Mo1 Se1 Te1 in Pmn21, ultrathin sheet, thickness of 2 layers / DFT-LDA (remark: doubtful: the gap is so narrow that the bands may be crossed or inverted) / calculated Eg: 0.04 eV
Ru in Fm-3m, (311) surface, 13.5 Å film / DFT (PBE) / calculated Eg: 0.00 eV [measured: bulk Ru (hexagonal, P63/mmc): band gap = 0 eV (a metal, no gap)]
Cd1 Cl2 in R-3m, ultrathin sheet, 1-layer slab / HSE06@PBE / calculated Eg: 5.25 eV [measured: bulk Cd1 Cl2 (R-3m): band gap = 6.4 eV (single crystal, near-normal-incidence reflectance)]
CsNaCl2 in R-3m, (11-20) surface, 8.9 Å film / DFT (PBE) / calculated Eg: 4.43 eV
HfZrO4 in Pc / HSE06@PBE / calculated Eg: 5.97 eV
Ge1 O4 Zr1 in Cmmm / HSE06+D3(BJ) / calculated Eg: 3.09 eV
α-GeS, ultrathin sheet, thickness of 2 layers / GLLB-SC / calculated Eg: 2.50 eV [measured: GeS (Pnma): band gap = 1.6 eV (nanostructure, 60 layers, absorption edge)]
Ga1 In2 N6 Sc3 in C2/m, (100) surface plane, d_slab = 9.7 Å / DFT (PBE) / calculated Eg: 0.00 eV